Computed values

At the GGA-PBE level, InHF2 (P4/mmm) shows an atomic volume of 16.7 Å3/atom. At the GGA-PBEsol level, CoFe (Cmm2) (+3% biaxial strain in the (010) plane) shows an atomic volume of 11.3 Å3/atom. As measured, unstrained CoFe (Pm-3m) has a volume of 11.66 Å³/atom (diffraction).